1. Th3P4-type Nd₃Te₄: revPBE (remark: 4f moments left out) net magnetic moment μ 0.0 μB per atom
2. perovskite potassium copper fluoride in I4/mcm: GGA-PBE (remark: the highest of several in any direction) zone-center LO phonon frequency 476 cm-1
3. jamesonite Pb₄FeSb₆S₁₄: PBE+U (remark: it relaxed far from the starting structure) polycrystalline shear modulus G 11.0 GPa, Young's modulus (isotropic average) 28.6 GPa, isotropic Poisson's ratio 0.300, C11 44.6 GPa, C12 15.3 GPa, C13 21.7 GPa
4. Mn4 Nb2 O9 in P-3c1: r2SCANh (remark: in its own antiferromagnetic order) net magnetic moment μ 0.0 μB per atom
5. olivine-type beryllium aluminate: rev-vdW-DF2 C33 497 GPa, C44 139 GPa, C66 138 GPa
6. zinc-blende HgSe in F-43m: vdW-DF2 length of lattice vector a 6.485 Å; vs experimental value: a = 6.084 Å (zincblende, 298 K)
7. Ba3V2O8 in R-3m: MS2 cell volume per atom 16 Å³/atom; vs experimental value: volume 15.70 Å³/atom (diffraction)
8. perovskite YTiO3 in Pnma: r2SCAN meta-GGA cell volume per atom 12 Å³/atom; vs experimental value: volume 11.47 Å³/atom (127 K, diffraction)
9. antifluorite potassium sulfide: PBE+D3 length of lattice vector a 7.334 Å; vs experimental value: a = 7.39 Å (fluorite, X-ray diffraction)
10. ottemannite Sn2S3 in Pnma: r2SCAN+D4 enthalpy of formation -0.5 eV atom⁻¹; vs experimental value: formation enthalpy -254.5 kJ/mol (powder, 298 K, Knudsen effusion mass loss)
11. Ba1 Nd2 O10 Ti3 in P2₁/m: BLYP cell volume per atom 14 Å³/atom; vs experimental value: volume 12.99 Å³/atom (diffraction)
12. monoclinic double perovskite strontium yttrium niobate: HSE06+D3 theoretical E_g (direct) 5.05 eV; vs experimental value: band gap 3.9 eV (powder, diffuse reflectance)